DFT results

At the r2SCAN level, HfZrO4 (P-4m2) shows a unit-cell edge length a of 3.582 Å, a c-axis length of 5.200 Å, a calculated density of 8.306 g/cm³, a mean distance to the closest neighbouring atom of 2.064 Å and a shortest interatomic distance involving Zr of 2.070 Å.
At the r2SCAN level, wolframite-type GaTaO4 (P2/c) (-1% uniaxial strain along [100]) shows a unit-cell edge length a of 4.548 Å, a unit-cell parameter b of 5.597 Å, a c-axis length of 4.982 Å, a calculated density of 8.240 g/cm³, a mean distance to the closest neighbouring atom of 1.924 Å and a distance from gallium to the closest atom in its first coordination shell of 1.950 Å. Experimentally, GaTaO4 (P2/c) has a = 4.592, b = 5.569, c = 4.965 Å (powder, Rietveld refinement, on the paper's own axes).
According to r2SCAN, HfSiO4 (I41/amd) has a unit-cell edge length a of 6.556 Å, a c-axis length of 5.966 Å, a calculated density of 7.009 g/cm³, a mean distance to the closest neighbouring atom of 1.704 Å and an average distance d_avg from Hf to the 8 nearest atoms of 2.182 Å. In experiments on it, a = 6.572, c = 5.963 Å (hafnon (zircon type), synthetic) and the density is 6.976 g/cm³ (hafnon, X-ray).
According to r2SCAN, InN (F-43m) (-1.2% uniaxial strain along [111]) has a unit-cell edge length a of 4.995 Å, a calculated density of 6.869 g/cm³, a mean distance to the closest neighbouring atom of 2.158 Å, a distance from indium to the closest atom in its first coordination shell of 2.158 Å, a longest In–neighbour distance in the first coordination sphere of 2.164 Å and an average transverse strain of 0.305 %. In experiments on unstrained InN (cubic, F-43m), a = 4.98 Å (300 K) and the density is 6.97 g/cm³ (X-ray).
At the r2SCAN level, GeSi2 (I-4m2) (-1% biaxial strain in the (001) plane) shows a unit-cell edge length a of 3.857 Å, a c-axis length of 16.63 Å, a calculated density of 3.458 g/cm³, a mean distance to the closest neighbouring atom of 2.369 Å, a distance from germanium to the closest atom in its first coordination shell of 2.383 Å and a longest Ge–neighbour distance in the first coordination sphere of 2.387 Å.
According to r2SCAN, CdPtIn (F-43m) has a unit-cell edge length a of 6.392 Å, a calculated density of 10.74 g/cm³, a mean distance to the closest neighbouring atom of 2.768 Å and an average distance d_avg from Cd to the 4 nearest atoms of 2.768 Å.
According to r2SCAN, Cu2CdSnS2Te2 (Fmm2) (at 2 GPa) has a unit-cell edge length a of 8.263 Å, a unit-cell parameter b of 8.290 Å, a c-axis length of 11.52 Å, a calculated density of 5.703 g/cm³ and a mean distance to the closest neighbouring atom of 2.423 Å.
At the r2SCAN level, W4Si3Ge5 (Imm2) (at 15 GPa) shows a unit-cell edge length a of 4.541 Å, a unit-cell parameter b of 9.082 Å, a c-axis length of 7.884 Å, a calculated density of 12.08 g/cm³, a mean distance to the closest neighbouring atom of 2.585 Å and a distance from germanium to the closest atom in its first coordination shell of 2.575 Å.
According to r2SCAN+D3(BJ), Sn2S3Te (P-3m1) (+1% biaxial strain in the (0001) plane) has a unit-cell edge length a of 7.613 Å, a c-axis length of 6.204 Å, a calculated density of 4.918 g/cm³, a mean distance to the closest neighbouring atom of 2.655 Å, a distance from sulfur to the closest atom in its first coordination shell of 2.611 Å and a longest S–neighbour distance in the first coordination sphere of 2.613 Å.
At the r2SCAN level, NbRuCo2 (P4/mmm) shows a unit-cell edge length a of 3.701 Å, a c-axis length of 3.704 Å, a calculated density of 10.21 g/cm³, a mean distance to the closest neighbouring atom of 2.617 Å, a distance from ruthenium to the closest atom in its first coordination shell of 2.617 Å and a longest Ru–neighbour distance in the first coordination sphere of 2.618 Å.
At the HSE06 level, MgPb2S3 (Immm) shows a unit-cell edge length a of 3.965 Å, a unit-cell parameter b of 5.815 Å, a c-axis length of 12.30 Å, a calculated density of 6.265 g/cm³ and a mean distance to the closest neighbouring atom of 2.744 Å.
At the r2SCAN level, Ga4Al3Sb4As3 (R3m) shows a unit-cell edge length a of 4.207 Å, a c-axis length of 72.08 Å, a calculated density of 4.833 g/cm³ and a mean distance to the closest neighbouring atom of 2.541 Å.
According to r2SCAN, Rb2TlInO4 (P2/m) (+2% biaxial strain in the (010) plane) has a unit-cell edge length a of 6.040 Å, a unit-cell parameter b of 3.362 Å, a c-axis length of 6.832 Å, a calculated density of 6.939 g/cm³, a mean distance to the closest neighbouring atom of 2.418 Å and a distance from indium to the closest atom in its first coordination shell of 2.240 Å.
According to r2SCAN+D3(BJ), Ti3Te2 (I4/mmm) has a unit-cell edge length a of 3.498 Å, a c-axis length of 17.58 Å, a calculated density of 6.159 g/cm³, a mean distance to the closest neighbouring atom of 2.797 Å and an average distance d_avg from Ti to the 10 nearest atoms of 2.927 Å.
At the r2SCAN level, inverse perovskite La3SnN shows a unit-cell edge length a of 5.111 Å, a calculated density of 6.834 g/cm³, a mean distance to the closest neighbouring atom of 2.767 Å and an average distance d_avg from N to the 6 nearest atoms of 2.555 Å. In experiments on it, a = 5.095 Å (X-ray powder diffraction).
According to r2SCAN, Ta2W2Mo (I4mm) has a unit-cell edge length a of 3.205 Å, a c-axis length of 16.10 Å, a calculated density of 16.57 g/cm³ and a mean distance to the closest neighbouring atom of 2.756 Å.
At the r2SCAN level, Ag3SbTe4 (C2/m) shows a unit-cell edge length a of 11.76 Å, a unit-cell parameter b of 8.447 Å, a c-axis length of 4.336 Å, a calculated density of 7.372 g/cm³, a mean distance to the closest neighbouring atom of 2.863 Å and a conventional unit cell angle β of 90.90 °.
According to r2SCAN, LiNbO3-type ZnGeO3 (+2% uniaxial strain along [11-20]) has a unit-cell edge length a of 5.017 Å, a c-axis length of 12.99 Å, a calculated density of 6.461 g/cm³, a mean distance to the closest neighbouring atom of 1.895 Å, a distance from germanium to the closest atom in its first coordination shell of 1.869 Å and a longest Ge–neighbour distance in the first coordination sphere of 1.977 Å.
At the r2SCAN level, OsPdAs (F-43m) shows a unit-cell edge length a of 5.760 Å, a calculated density of 12.91 g/cm³ and a mean distance to the closest neighbouring atom of 2.494 Å.
According to r2SCAN, HfZrHgIn (I4/mmm) (at 15 GPa) has a unit-cell edge length a of 4.266 Å, a c-axis length of 16.74 Å, a calculated density of 12.76 g/cm³, a mean distance to the closest neighbouring atom of 2.977 Å and a mean Hg-site bond distance (CN = 12) of 2.988 Å.
According to r2SCAN, InGa5N6 (P3m1) has a unit-cell edge length a of 3.238 Å, a c-axis length of 15.91 Å, a calculated density of 6.293 g/cm³ and a mean distance to the closest neighbouring atom of 1.957 Å.
At the r2SCAN level, TiPdGe (F-43m) shows a unit-cell edge length a of 5.921 Å, a calculated density of 7.260 g/cm³, a mean distance to the closest neighbouring atom of 2.564 Å, a distance from palladium to the closest atom in its first coordination shell of 2.564 Å and a longest Pd–neighbour distance in the first coordination sphere of 2.564 Å.
At the PBEsol level, AgAlS2 (P3m1) (+0.75% biaxial strain in the (11-20) plane) shows a unit-cell edge length a of 3.510 Å, a c-axis length of 6.803 Å, a calculated density of 4.583 g/cm³, a mean distance to the closest neighbouring atom of 2.400 Å, a distance from silver to the closest atom in its first coordination shell of 2.403 Å and a longest Ag–neighbour distance in the first coordination sphere of 2.674 Å. In experiments on unstrained AgAlS2 (chalcopyrite, I-42d), the density is 3.94 g/cm³. In experiments on unstrained AgAlS2 (P3m1), a = 3.5, c = 6.84 Å (diffraction).
At the r2SCAN level, CsKWO2F4 (Cm) shows a unit-cell edge length a of 10.93 Å, a unit-cell parameter b of 5.966 Å, a calculated density of 4.751 g/cm³, a mean distance to the closest neighbouring atom of 2.101 Å, a conventional unit cell angle β of 91.44 ° and a distance from oxygen to the closest atom in its first coordination shell of 1.792 Å.
At the r2SCAN level, Si3C (P3m1) (at 12 GPa) (remark: doubtful: the cell's symmetry or starting geometry may have kept it from a lower structure) shows a unit-cell edge length a of 3.000 Å, a c-axis length of 19.32 Å, a calculated density of 3.184 g/cm³, a mean distance to the closest neighbouring atom of 1.976 Å, a distance from carbon to the closest atom in its first coordination shell of 1.831 Å and a longest C–neighbour distance in the first coordination sphere of 1.885 Å.
At the r2SCAN level, Ba2AgO2F (R-3m) shows a unit-cell edge length a of 4.185 Å, a c-axis length of 26.73 Å, a calculated density of 5.328 g/cm³ and a mean distance to the closest neighbouring atom of 2.347 Å.
At the r2SCAN level, Ti10PbSi (C2/m) shows a unit-cell edge length a of 8.039 Å, a unit-cell parameter b of 7.848 Å, a c-axis length of 6.837 Å, a calculated density of 5.752 g/cm³, a mean distance to the closest neighbouring atom of 2.768 Å and a conventional unit cell angle β of 107.1 °.
According to r2SCAN, WPd3 (Fmmm) has a unit-cell edge length a of 5.442 Å, a unit-cell parameter b of 5.440 Å, a c-axis length of 7.981 Å, a calculated density of 14.14 g/cm³, a mean distance to the closest neighbouring atom of 2.720 Å and an average distance d_avg from W to the 12 nearest atoms of 2.755 Å.
At the r2SCAN level, In4SbPBi2 (I-4) (+1% biaxial strain in the (001) plane) shows a unit-cell edge length a of 6.563 Å, a c-axis length of 12.76 Å, a calculated density of 6.223 g/cm³, a mean distance to the closest neighbouring atom of 2.712 Å, a distance from antimony to the closest atom in its first coordination shell of 2.839 Å and a longest Sb–neighbour distance in the first coordination sphere of 2.839 Å.
According to HSE06, In3GaAl2N6 (P3m1) (-2.4% biaxial strain in the (0001) plane) has a unit-cell edge length a of 3.245 Å, a c-axis length of 16.56 Å, a calculated density of 6.070 g/cm³, a mean distance to the closest neighbouring atom of 1.959 Å, a distance from indium to the closest atom in its first coordination shell of 2.071 Å and a longest In–neighbour distance in the first coordination sphere of 2.168 Å.
At the r2SCAN level, HfSn3Zr4N2 (Fmmm) shows a unit-cell edge length a of 8.675 Å, a unit-cell parameter b of 8.894 Å, a c-axis length of 10.09 Å, a calculated density of 7.911 g/cm³ and a mean distance to the closest neighbouring atom of 2.424 Å.
According to PBEsol, ZrTaIrSi2 (F222) has a unit-cell edge length a of 5.543 Å, a unit-cell parameter b of 5.549 Å, a c-axis length of 10.66 Å, a calculated density of 10.55 g/cm³, a mean distance to the closest neighbouring atom of 2.497 Å and an average distance d_avg from Ir to the 8 nearest atoms of 2.632 Å.